PBE predicts that LuOTe (space group I4/mmm) has a volume of 22 Å³ per atom.
r2SCAN+D3 predicts that LiAlTe2 (space group P3m1) has a volume of 29 Å³ per atom.
r²SCAN predicts that CrAl (space group Cmmm) (no spin) has a volume of 13 Å³ per atom.
When LiReO4 (P-1) is measured, the volume is 14.47 Å³/atom (diffraction). PBE predicts that LiReO4 (space group R-3m) has a volume of 23 Å³ per atom.
r²SCAN gives Be2SiC2 (space group P-4m2) a volume of 8 Å³ per atom.
As measured, Li2S (Fm-3m) has a volume of 15.62 Å³/atom (diffraction). r2SCAN+rVV10 predicts that Li2S (space group P-62m) has a volume of 14 Å³ per atom.
r²SCAN predicts that Sn4Ge2SbAs3 (space group P3m1) has a volume of 30 Å³ per atom.
r²SCAN gives Tb5OsIr (space group Cc) a volume of 26 Å³ per atom.
r2SCAN+U predicts that Li6Mn3Sn5O16 (space group P2/m) has a volume of 11 Å³ per atom.
r²SCAN predicts that β-BaHf(PO4)2 has a volume of 15 Å³ per atom.
PBE predicts that LiGaGe2Se6 (space group Cc) has a volume of 30 Å³ per atom.
PBE predicts that Ta6CoGe2 (space group I422) has a volume of 17 Å³ per atom.
r²SCAN gives Ca2N2(CN2) (space group C2/m) a volume of 14 Å³ per atom.
r²SCAN predicts that Li2GeVO5 (space group P4/nmm) has a volume of 11 Å³ per atom.
When BaFe2S3 (Cmcm) is measured, the volume is 21.70 Å³/atom (diffraction). r²SCAN gives BaFe2S3 (space group Amm2) a volume of 22 Å³ per atom.
r²SCAN predicts that KMnFeSe3 (space group C2221) has a volume of 27 Å³ per atom.
r²SCAN predicts that BaNiO3-type BaTiSe3 has a volume of 26 Å³ per atom.
r²SCAN gives TaNiIr2 (space group Cmcm) a volume of 14 Å³ per atom.
r²SCAN gives Sc2Ni2AsP (space group Pmn2_1) a volume of 14 Å³ per atom.
r²SCAN predicts that Mg2AsI (space group R-3m) has a volume of 29 Å³ per atom.
r²SCAN predicts that MnNi4In (space group P6_3mc) has a volume of 13 Å³ per atom.
PBE predicts that In4SiS4 (space group P-42_1c) has a volume of 30 Å³ per atom.
PBEsol predicts that NbSn13 (space group P4/m) has a volume of 27 Å³ per atom.
r²SCAN gives Lu3FeO6 (space group Cm) a volume of 14 Å³ per atom.